Crystal  Space group  Case  lab value  Theory  Remark  Result
Bi2Si2O7  C2/m  -  -  MACE-MPA-0 (machine-learned potential)  without LO-TO splitting  ω_max(Γ) 1017 cm-1
Al2BiSbO8  Cmmm  -  -  LDA  -  compression modulus 213 GPa
Cd7Sn  Fm-3m  cell parameters taken from Ag7Sn  -  HSE12  -  calculated band gap 0.00 eV
Ba2Sr2P2O  I4/mmm  -  -  PBE0  -  calculated E_g (direct) 1.917 eV
Zr2Ag2GaAl  P-6m2  -  -  HISS  -  calculated band gap 0.00 eV
Co2NiGe2  R3m  -  -  r2SCAN+rVV10  -  density of states N(E) averaged over approximately E_F ± 0.2 eV 0.490 states/eV per atom
Hf3ZrS5Te3  P3m1  -  -  r2SCAN+D3(BJ)  -  minimum optical phonon frequency ω_min at the Γ point (imaginary modes negative) 13.96 cm-1
fergusonite LaNbO4  C2/c  -  band gap = 4.35 eV (monoclinic fergusonite, powder, UV-vis diffuse reflectance)  MN12-SX  -  calculated band gap 5.39 eV